According to HISS+SOC, In4GaAl3Sb8 (space group No. 119) has a calculated band gap of 0.8 eV.
According to DFT-HSE06, Cs2Na2SeTe (space group No. 99) has a calculated band gap of 2.8 eV.
At the HISS level, HfZrV2Ge2 (space group No. 107) (cell parameters taken from HfZrNb2Ge2) shows a calculated band gap of 0.0 eV.
According to evGW0@PBEsol, Rb3SbSe4 (space group No. 217) has a calculated band gap of 3.4 eV.
According to evGW0@r2SCAN, CdZn2S3 (space group I-4m2) (+3% biaxial strain in the (001) plane) has a calculated band gap of 2.9 eV.
According to DFT-HSE06, Au4Cd2Sn3BiSb2 (space group No. 121) has a calculated band gap of 0.0 eV.
At the DFT-HSE06 level, Sr2SiS4 (space group No. 11) shows a calculated band gap of 4.0 eV. In experiments on Sr2SiS4 (P21/m), the optical gap is 4.35 eV (roughly, the onset of absorption, at an unstated temperature, by diffuse reflectance, on a powder).
According to DFT-HSE06, SrRhGe3 (space group No. 107) (at p = 10 GPa) has a calculated band gap of 0.0 eV.